Os2Rh2Ir (R-3m); r²SCAN; cell volume per atom 14.0 Å³ per atom
Cs2TlCrF6 (Fm-3m); r²SCAN; cell volume per atom 19.3 Å³ per atom
K2NiMnCl6 (P4/mbm); r2SCAN+U+rVV10; cell volume per atom 23.1 Å³ per atom
rhombohedral radium actinium bismuth oxide Ra2AcBiO6 (R-3); r2SCANh; theoretical minimum direct band gap 3.83 eV; ρ 9.02 g/cm³; energy above the convex hull of competing phases -76 meV atom⁻¹
hexagonal cesium uranium sulfide CsUS3 (P63/mmc); r2SCAN+rVV10; E_form -1.61 eV atom⁻¹
tetragonal calcium platinum silicide CaPt2Si2 (P4/nmm); r²SCAN; E_form -1.01 eV atom⁻¹
(110)-oriented L12 Pd3Y surface; r²SCAN; surface energy σ 1.63 J/m^2
orthorhombic MoNa3O3N (Pmn21); r²SCAN; ρ 3.00 g/cm³; energy above the convex hull of competing phases -37 meV atom⁻¹; E_coh per atom 4.49 eV atom⁻¹
rhombohedral palladium platinum fluoride PdPtF6 (R-3); r²SCAN; maximum on-site magnetic moment 1.39 μ_B; saturation magnetisation μ_0M_s 0.22 T; ferromagnetic stabilization energy relative to the lowest competing magnetic order 5 meV per magnetic atom [expt.: saturation moment per atom = 0.212 μB (LiSbF6 type, 4.2 K, magnetization vs 1/H)]
KTi2Cl6 (P-31m); rev-vdW-DF2; cell volume per atom 26.3 Å³ per atom
tetragonal sodium barium tin sulfide Na2BaSnS4 (I-42d); r2SCAN+rVV10; E_form -1.42 eV atom⁻¹
cubic lead titanium oxide PbTiO3 (Pm-3m); DFT-LDA; cell volume per atom 11.7 Å³ per atom [expt.: PbTiO3 (P4mm): volume = 12.67 Å³/atom (158 K, diffraction)]
hexagonal sodium nickel phosphide NaNi2P (P63/mmc); r²SCAN; E_form -0.35 eV atom⁻¹
BaFe2S3 (Amm2); r²SCAN; ρ 4.25 g/cm³; E_coh per atom 4.61 eV atom⁻¹
trigonal manganese hafnium bromide MnHfBr6 (P-31c); r2SCAN+U+rVV10; magnetization M 0.00 μ_B/atom
monoclinic barium silver tin selenide BaAg2SnSe4 (P2/c); r²SCAN; ρ 5.16 g/cm³; E_coh per atom 3.35 eV atom⁻¹ [expt.: BaAg2SnSe4 (orthorhombic, I222): density = 5.88 g/cm³ (X-ray density)]
rhombohedral gadolinium protactinium oxide GdPaO4 (R-3m); GGA-PBE; theoretical energy band gap 3.11 eV
double perovskite MgBa2TeO6; HSE; magnetization M 0.00 μ_B/atom
monoclinic strontium manganese nitride Sr3Mn2N4 (C2); r2SCAN+rVV10; maximum on-site magnetic moment 3.18 μ_B; saturation magnetisation μ_0M_s 0.00 T; modulus of the electron spin polarization P(EF) 0.0 %; ferromagnetic stabilization energy relative to the lowest competing magnetic order -239 meV per magnetic atom
orthorhombic magnesium chloride MgCl2 (Cmce); vdW-DF-cx; ρ 2.28 g/cm³ [expt.: MgCl2 (R-3m): density = 2.325 g/cm³ (298 K)]
tetragonal CeCs2I4Br2 (I4/mmm); r2SCAN+rVV10; ρ 4.61 g/cm³; E_coh per atom 3.34 eV atom⁻¹
K4Cu4S5 (Cmmm); r²SCAN; E_form -0.81 eV atom⁻¹
magnesium oxide MgO; r2SCAN+rVV10; bulk modulus 170 GPa [expt.: bulk modulus = 162.8 GPa (periclase, 298 K, adiabatic, Voigt-Reuss-Hill average)]
hexagonal barium vanadium oxide BaVO3 (P63/mmc); GGA-PBE; maximum on-site magnetic moment 0.17 μ_B; saturation magnetisation μ_0M_s 0.03 T; modulus of the electron spin polarization P(EF) 88 %; ferromagnetic stabilization energy relative to the lowest competing magnetic order 0.0 meV per magnetic atom